According to PET-OMAD-S (machine-learned potential), trigonal CdPbSnSe3 (space group P3m1, #156) has a V/N of 26 A^3/atom.
At the PET-OMat-S (machine-learned potential) level, trigonal CaMg2As2 (space group P-3m1, #164) (under 1 GPa) shows a V/N of 23 A^3/atom. Measurements on CaMg2As2 (P-3m1) at ambient pressure find a volume of 23.26 Å³/atom (diffraction).
At the MACE-MPA-0 (machine-learned potential) level, trigonal InGaN2 (space group P3m1, #156) (under biaxial strain of +2.4% in the (0001) plane) shows a V/N of 14 A^3/atom.
According to DFT (r2SCAN), PdTe2 (space group P-3m1) (-4.5% uniaxial strain along [11-20]) has a V/N of 25 A^3/atom. Experimentally, unstrained PdTe2 (P-3m1) has a volume of 23.90 Å³/atom (113 K, diffraction).
At the DFT (PBEsol) level, In3AlP4 (space group P3m1) shows a V/N of 24 A^3/atom.
According to PET-OMAD-S (machine-learned potential), Heusler LuNi2Sn (space group Fm-3m, #225) has a V/N of 16 A^3/atom. Experimentally, it has a volume of 15.97 Å³/atom (diffraction).
According to EAM (force field), tetragonal CuAl3 (space group P4/mmm, #123) has a V/N of 16 A^3/atom.
According to DFT (PBEsol), rhombohedral CdZnS2 (space group R3m, #160) has a V/N of 22 A^3/atom.
At the DFT (PBEsol) level, cubic HgPb3F8 (space group Pm-3m, #221) shows a V/N of 16 A^3/atom.
According to DFT (PBEsol), tetragonal HfTa2C3 (space group I4/mmm, #139) has a V/N of 11 A^3/atom.
According to DFT (r2SCAN), rorisite (CaFCl) (space group P4/nmm) (-1.5% biaxial strain in the (001) plane) has a V/N of 17 A^3/atom. In experiments on unstrained CaFCl (P4/nmm), the volume is 17.23 Å³/atom (diffraction).
According to DFT (r2SCAN), rhombohedral MgSnO2 (space group R3m, #160) has a V/N of 15 A^3/atom.